DFT results

molybdenum ditelluride (MoTe₂), 2D sheet by HISS -> calculated max. energy gap near EF 1.588 eV, calculated electronic gap between occupied and empty levels 1.588 eV
Tl2HgSnSe4 in I-42m by MVS -> calculated max. energy gap near EF 1.059 eV, calculated electronic gap between occupied and empty levels 1.059 eV; vs lab value: band gap = 1.26 eV